We ran PET-OMAD-S (machine-learned potential) on Al4Ag in R-3m (remark: without LO-TO splitting) and found that its top optical phonon is 322 cm⁻¹.
We ran HSE06 on InK2CsCl4 in P2/m and found that its mean distance from the Cs site to its 6 nearest neighbours is 3.403 Å.
When W4Ta in R-3m (+1% isotropic strain within the (11-20) plane) is calculated with HISS, the density of states within about 0.2 eV of the Fermi level is 0.293 states/eV per atom, the energy relative to the unstrained cell is 5.458 meV/atom and the mean in-plane stress, positive in tension is 4.935 GPa.
When 8H-ZnS (+1.6% isotropic strain within the (11-20) plane) is calculated with MACE-MPA-0 (machine-learned potential), the volume is 20.6 Å³ per atom. As measured, unstrained ZnS (8-layer polytype, P63mc) has a volume of 19.71 Å³/atom (diffraction).